Computed values

When chalcopyrite cadmium silicon arsenide is calculated with TASK, the computed electronic band gap is 1.82 eV. Measurements on CdSiAs2 (I-42d) find a band gap of 1.6 eV.
We ran r2SCAN on the (11-20) surface of ZnGaAsS (R3m) and found that its E_surf is 0.59 J/m^2.
When Sr4CaO5 (R-3m) is calculated with PBE0 (remark: without LO-TO splitting), the highest-frequency Γ mode without LO–TO splitting is 490 cm-1.
We ran Boltzmann equation in r2SCAN+rVV10 on MgCdSi2P4 (I-4) and found that its coherence fraction κ_C/(κ_P + κ_C) at 300 K from r2SCAN BTE calculations is 0.74 %, its ratio of maximum to minimum directional lattice thermal conductivity at 300 K from the Boltzmann transport equation with the r2SCAN functional is 1.13, its minimum principal component of κ_ph(300 K) from the BTE at the r²SCAN level is 12.42 W/m-K, its average phonon linewidth-to-frequency ratio at 300 K from the Boltzmann transport equation with r2SCAN is 0.74 % and its mean phonon thermal conductivity κ_ph at 300 K calculated using r2SCAN with van der Waals corrections is 13.47 W/m-K.
When Mg3SeS2 (P-3m1) is calculated with r2SCAN, the mass per unit volume is 3.24 g cm⁻³, the ΔE vs. competing phases is 16 meV per atom and the cohesive energy E_c is 3.85 eV/atom.
When LiLa2FeO6 (R-3) is calculated with Boltzmann equation in r2SCAN, the coherence fraction κ_C/(κ_P + κ_C) at 300 K from r2SCAN BTE calculations is 16.19 % and the average phonon linewidth-to-frequency ratio at 300 K from the Boltzmann transport equation with r2SCAN is 3.71 %.
We ran HSE06 on rock salt tin(II) telluride and found that its computed smallest direct gap is 0.24 eV. Measurements on it find a band gap of 0.3 eV (0 K).
We ran an optimally tuned hybrid with spin-orbit coupling on CdZnSi2P4 (I-4) and found that its computed electronic band gap is 2.20 eV.
When SrSn4 (Cmcm) is calculated with r2SCAN, the B_0 is 45 GPa.
We ran r2SCAN on GaAl2As3 (Cc) and found that its maximum directional lattice thermal conductivity at 300 K from the Boltzmann transport equation with r2SCAN is 42.70 W/m-K.
When Mn3Pd7 (C2/m) is calculated with r2SCAN, the mass per unit volume is 10.17 g cm⁻³, the ΔE vs. competing phases is 8 meV per atom, the cohesive energy E_c is 4.25 eV/atom and the N(E_F) is 0.51 per eV per atom.
When CuIn3P2Te2 (P-4m2) is calculated with r2SCAN, the maximum directional lattice thermal conductivity at 300 K from the Boltzmann transport equation with r2SCAN is 12.98 W/m-K and the κ_L(isotopically pure)/κ_L(natural) − 1 (r2SCAN, 300 K) is 1.47 %.
We ran r2SCAN+rVV10 on Tl5Hg2Te5 (101) (C2/m) and found that its workfunction is 4.65 eV.
When the (010) surface of Cd3Te2S (Cmc21) is calculated with r2SCAN+rVV10, the E_surf is 0.38 J/m^2.
We ran r2SCAN on Lu4Hf3O12 (01-1) (P-1) and found that its E_surf is 1.16 J/m^2.
We ran r2SCAN on Na2AgSb (Cmcm) and found that its ΔH_f is -0.45 eV/atom.